MACE-MPA-0 (machine-learned potential) run on MoFe3Si2 (molybdenum iron silicide) (P4/mmm, No. 123) finished: energy of formation = -0.3 eV/atom
rev-vdW-DF2 run on Hf2ZrAl (P4/mmm) (remark: without LO-TO splitting) finished: top optical phonon = 249 cm-1
WC run on MgSiO3 post-perovskite (Cmcm) finished: volume = 8 Å³/atom; vs observed: MgSiO3 (Pbca): volume = 10.42 Å³/atom (diffraction)
hybrid DFT (HSE06) run on Li2Al (Cmmm) finished: computed band gap = 0.0 eV